DFT results

Crystal  Space group  Case  Method  Remark  Calculated VBM–CBM gap [eV]  measured
trigonal ordered In0.5Al0.5P  P3m1  +0.8% biaxial strain in the (0001) plane  GGA-PBEsol  -  1.4  In0.5Al0.5P (zincblende random alloy, F-43m): smallest direct gap 2.6 eV (film, low-temperature optical absorption)
1T-PdTe2  -  -1.5% uniaxial strain along [11-20]  LDA  -  0.0  unstrained PdTe2 (C6, P-3m1): band gap 0 eV (a metal, no gap)
Hg2ZnSe3  P3m1  -  LDA  -  0.0  -
tetragonal GeSiV  P4/nmm  -  r²SCAN  -  0.0  -
In2AlP2As  P3m1  on the lattice of Ga2AlP2As  WC  -  1.1  -
sphalerite-type CdTe  -  -  PW91  -  0.7  band gap 1.56 eV (0 K)
cubic AgCu2Ge  Fm-3m  -  LDA  -  0.0  -
trigonal ordered In0.5Al0.5N  P3m1  -  GW (G0W0 from PBE)  -  1.9  In0.5Al0.5N (alloy, wurtzite, P63mc): optical gap 2.56 eV (film, sputtered on sapphire, degenerate n-type 10^20-10^21 cm-3, Burstein-Moss shifted)
orthorhombic PbSr2  Pnma  on the lattice of Sr2Sn  LDA  -  0.0  -
cubic Cl2Sr  -  +0.5% biaxial strain in the (110) plane  PBE0@PBE  -  7.4  unstrained Cl2Sr (Fm-3m): band gap 7.5 eV (Cl K and L2)
tetragonal AlN2Ti  P4/nmm  -  optB86b-vdW  -  0.0  -
cubic KO3Ta  Pm-3m  at 6 GPa  HSE06@PBE  -  4.0  KO3Ta (Pm-3m): band gap 3.6 eV (n-type)
Zn2SSe  P3m1  -0.8% biaxial strain in the (0001) plane  HSE06@PBE  -  2.6  -
cubic KLiS  F-43m  -  HSE06@PBE  -  3.8  -
tetragonal LiO2Sc  I4_1/amd  -  HSE  -  5.7  -
2H-LiNbS2  -  -  HSE  -  1.2  -
zinc-blende BP  F-43m  -  mBJ  -  2.1  band gap 2.0 eV (298 K)
hcp Y  P6_3/mmc  +1.5% biaxial strain in the (0001) plane  r²SCAN  -  0.0  unstrained Y (α, P63/mmc): band gap 0 eV (a metal, no gap)
tetragonal BeO  P4_2/mnm  +1.5% shear strain between [100] and [001]  WC  -  7.1  unstrained BeO (adamantine): band gap 10.5 eV (300 K)
Ti2CN  P-6m2  -  PW91  -  0.0  -
SnSi7  P3m1  -  GFN1-xTB (tight binding)  doubtful: so small a gap may close between the k-points  0.0  -
Ag  Fm-3m  at 1.5 GPa  AM05  -  0.0  Ag (Fm-3m) at ambient pressure: band gap 0 eV (a metal, no gap)
tetragonal NiRhTi2  P4/mmm  on the lattice of RhNiAl2  WC  -  0.0  -
antifluorite Li2Se  Fm-3m  +2% biaxial strain in the (111) plane, other dimensions held  MS2  -  3.4  -